{"formula": "cadmium mercury zinc telluride (CdHg2ZnTe4)", "sg": "P-4m2", "xc": "DFT-HSE06", "calculated band gap [eV]": 0.75}
{"formula": "barium manganese tungsten oxide (BaMnWO6)", "sg": "P312", "case": "[11-20] axis strained uniaxially by -2%", "xc": "LAK", "net moment [μB per atom]": 0.33}
{"formula": "GdSnN", "sg": "P4/nmm", "case": "at 0.5 GPa", "xc": "DFT-PBEsol", "calculated band gap [eV]": 0.00}
{"formula": "tin silicide (SnSi3)", "sg": "Pmmn", "xc": "AM05", "lowest optical phonon at the zone centre (negative if imaginary) [cm⁻¹]": 69.02}
{"formula": "zinc-blende CdTe", "sg": "F-43m", "xc": "CHGNet 0.3.0+D3(BJ) (machine-learned potential)", "volume [Å³ per atom]": 34.7, "experiment": "volume 34.01 Å³/atom (diffraction)"}
{"formula": "Hf2Si2TeSe", "sg": "P4mm", "xc": "PET-MAD-S 1.6 (machine-learned potential)", "volume [Å³ per atom]": 20.7}
{"formula": "cesium sodium tin oxide (CsNaSn2O3)", "sg": "C2", "xc": "DFT-PBEsol", "lowest optical phonon at the zone centre (negative if imaginary) [cm⁻¹]": 29.39, "mean electronic relative permittivity": 4.361, "long-wavelength refractive index (mean over directions)": 2.088}
{"formula": "InGa3Al3P7", "sg": "R3m", "xc": "r2SCAN-L", "remark": "doubtful: it includes the strain energy of another functional's geometry", "energy of formation [eV per atom]": -0.56}
{"formula": "β-gallium(III) selenide", "sg": "Cc", "xc": "DFT (LDA)", "volume [Å³ per atom]": 23.6, "experiment": "volume 24.56 Å³/atom (diffraction)"}
{"formula": "In3Ga3Sb2As3P", "sg": "Cm", "xc": "DFT-HSE06", "hole mass (harmonic mean over directions) [m_e]": 0.102, "energy of mixing from In3Ga3Sb2P4 and In3Ga3Sb2As4 in the Cm structure [meV/atom]": 5.031}
{"formula": "vanadium silver carbide (V2Ag2C)", "sg": "R-3m", "xc": "r2SCAN+D3(BJ)-ATM", "energy of formation [eV per atom]": -0.21}
{"formula": "LiNbO3-type lithium tantalate", "case": "+4.5% equibiaxial strain in (0001)", "xc": "DD-r2SCANH", "calculated smallest direct gap [eV]": 5.745, "experiment": "unstrained LiTaO3 (R3c): smallest direct gap 4.9 eV (298 K)"}
{"formula": "intermetallic Mg2RuAl", "sg": "P63/mmc", "xc": "vdW-DF-cx", "calculated band gap [eV]": 0.00}
{"formula": "barium thiosilicate (Ba2SiS4)", "sg": "Ama2", "xc": "DFT-PBEsol", "energy of formation [eV per atom]": -1.64}
{"formula": "intermetallic LaPd4Al3", "sg": "R-3m", "xc": "PET-OMat-S (machine-learned potential)", "energy of formation [eV per atom]": -0.87}
{"formula": "PbGe6Si", "sg": "P3m1", "xc": "PET-MAD-S 1.6 (machine-learned potential)", "volume [Å³ per atom]": 24.8}
{"formula": "MgCu2Ga", "sg": "P4/mmm", "case": "+1.2% shear strain between [100] and [001]", "xc": "SevenNet-l3i5 (machine-learned potential)", "remark": "doubtful: it relaxed to a cell whose proportions differ from the given one's by over 8%; without LO-TO splitting", "top optical phonon [cm⁻¹]": 296}
{"formula": "Sn2GeSi", "sg": "P3m1", "xc": "PET-OMat-S (machine-learned potential)", "lowest optical phonon at the zone centre (negative if imaginary) [cm⁻¹]": 16.91}
{"formula": "scandium titanium nitride (ScTiN)", "sg": "P-6m2", "xc": "DFT-HSE06", "energy of formation [eV per atom]": -1.22}
{"formula": "In3VNi2Se6", "sg": "P-62m", "xc": "DFT (LDA)", "remark": "doubtful: the cell and its end members may not have kept one structure", "energy of mixing from InVSe2 and InNiSe2 in the P-6m2 structure [meV/atom]": 42.15}
{"formula": "Cd3ZnTe3S", "sg": "Pmm2", "xc": "PET-OMat-S (machine-learned potential)", "lowest optical phonon at the zone centre (negative if imaginary) [cm⁻¹]": 31.04}
{"formula": "Y2S2Se", "sg": "R-3m", "xc": "HSE06+D3(BJ)", "highest zone-centre vibration of the computed cell [cm⁻¹]": 311.4}
{"formula": "Ti2RhZn", "sg": "Fm-3m", "xc": "PET-OMAD-S (machine-learned potential)", "shear modulus (Hill average) [GPa]": 21.11, "Young's modulus (Hill average) [GPa]": 60.58, "elastic constant C11 [GPa]": 166.6, "elastic constant C12 [GPa]": 149.2, "elastic constant C44 [GPa]": 37.57, "Poisson's ratio (Hill average)": 0.435}
{"formula": "trigonal Se", "sg": "P3121", "case": "+1.12% shear strain between [0001] and [1-100]", "xc": "QSGW", "calculated smallest direct gap [eV]": 2.093, "experiment": "unstrained Se (P3221): smallest direct gap 1.95 eV (at an unstated temperature)"}
{"formula": "KIrS2", "sg": "P-3m1", "xc": "DFT-HSE06", "calculated band gap [eV]": 2.39}
{"formula": "Hf4TeSe3", "sg": "C2", "xc": "DFT-PBEsol", "energy of formation [eV per atom]": -1.08}
{"formula": "Zr2S3Te", "sg": "P3m1", "xc": "r2SCAN+D3(BJ)", "remark": "without LO-TO splitting", "top optical phonon [cm⁻¹]": 332}
{"formula": "La2YC3O9F3", "sg": "Amm2", "xc": "DFT-r2SCAN", "mean electronic relative permittivity": 3.099, "long-wavelength refractive index (mean over directions)": 1.760}
{"formula": "Rb2Ca2SbBi", "sg": "P4mm", "xc": "WC", "calculated smallest direct gap [eV]": 1.234}
{"formula": "C16 Zr2Ni", "sg": "I4/mcm", "case": "[110] axis strained by +2.25%, remaining dimensions unchanged", "xc": "DFT-HSE06", "remark": "without LO-TO splitting", "top optical phonon [cm⁻¹]": 199}
{"formula": "PtS2Cl6", "sg": "P-1", "case": "at 2 GPa", "xc": "r2SCAN+D3(BJ)", "lattice constant a [Å]": 4.845, "lattice constant b [Å]": 5.749, "lattice constant c [Å]": 7.770, "density [g/cm³]": 3.839, "mean distance to the nearest neighbour [Å]": 2.114, "shortest distance from Pt to its first shell of neighbours [Å]": 2.256, "experiment": "PtS2Cl6 (P-1): a = 4.339, b = 6.821, c = 8.174 Å (on the paper's own axes)"}
{"formula": "gallium aluminum nitride (GaAl4N5)", "sg": "I-4", "xc": "SevenNet-l3i5 (machine-learned potential)", "elastic constant C44 [GPa]": 162.9, "highest zone-centre vibration of the computed cell [cm⁻¹]": 718.2, "Poisson's ratio (Hill average)": 0.263, "Vickers hardness (empirical estimate) [GPa]": 16.40, "longitudinal speed of sound in a polycrystal [km/s]": 9.432, "transverse speed of sound in a polycrystal [km/s]": 5.350}